Computed values

Formula; Symmetry; Method; Volume [Å3/atom]; experiment
Sr2NCl; R-3m; r²SCAN; 23.0; volume = 22.81 Å³/atom (diffraction)
Mn2Co; I4/mmm, No. 139; r²SCAN; 12.6; -